First-principles data

Q: What does MACE-MPA-0 (machine-learned potential) give for InBi (space group P63mc)?
A: The volume is 39.3 Å^3/atom.
In experiments on InBi (P4/nmm), the volume is 29.88 Å³/atom (diffraction).

Task: estimate the SevenNet-l3i5+D3(BJ) (machine-learned potential) result for PbZn3Se2Te2 (space group Cm) (+1.2% biaxial strain in the (010) plane).
Answer: volume 28.3 Å^3/atom

Task: estimate the DFT (PBEsol) result for In2Ga2SeTe3 (space group Fmm2) (+1.2% biaxial strain in the (001) plane).
Answer: volume 27.9 Å^3/atom

Task: estimate the PET-OMat-S (machine-learned potential) result for IrNi3GeSi3 (space group Pm).
Answer: volume 13.2 Å^3/atom

Task: estimate the PET-OMat-S (machine-learned potential) result for PtNi3Al4 (space group R3).
Answer: volume 13.0 Å^3/atom

Task: estimate the DFT (PBE) result for HoFe4Bi12 (space group Immm, #71).
Answer: volume 26.6 Å^3/atom

Q: What does PET-MAD-S 1.6 (machine-learned potential) give for PbNbCSn (space group P3m1)?
A: The volume is 21.1 Å^3/atom.

Task: estimate the DFT (PBEsol) result for Mg2CdFeO4 (space group P4/mmm, #123) (under an applied pressure of 7.5 GPa).
Answer: volume 10.9 Å^3/atom

Task: estimate the DFT (PBEsol) result for MnFeNi (space group Imm2) (-1.2% biaxial strain in the (001) plane) (remark: doubtful).
Answer: volume 10.0 Å^3/atom

Q: What does DFT (PBEsol) give for SnSi5 (space group P21/m, #11) (+1% biaxial strain parallel to (001))?
A: The volume is 22.5 Å^3/atom.

Q: What does DFT (PBEsol) give for TiRh (space group P-6m2, #187)?
A: The volume is 14.6 Å^3/atom.
In the lab, TiRh (P4/mmm) shows a volume of 14.95 Å³/atom (diffraction).

Q: What does PET-OMat-S (machine-learned potential) give for ordered NiGe0.5Si0.5 (space group Pmn21, #31)?
A: The volume is 12.9 Å^3/atom.

Q: What does DFT (PBEsol) give for InAlO3 (space group Cm, #8) (-2% biaxial strain parallel to (001))?
A: The volume is 10.8 Å^3/atom.

Task: estimate the PET-OMat-S (machine-learned potential) result for alpha-titanium (space group P63/mmc, #194).
Answer: volume 17.3 Å^3/atom
Measurements on Ti (P63/mmc) find a volume of 17.64 Å³/atom (diffraction).

Task: estimate the MACE-MPA-0 (machine-learned potential) result for TiSi5N8 (space group R-3m).
Answer: volume 8.9 Å^3/atom

Task: estimate the DFT (PBEsol) result for theta-Al2O3 (space group C2/m).
Answer: volume 9.4 Å^3/atom
In the lab, it shows a volume of 9.37 Å³/atom (diffraction).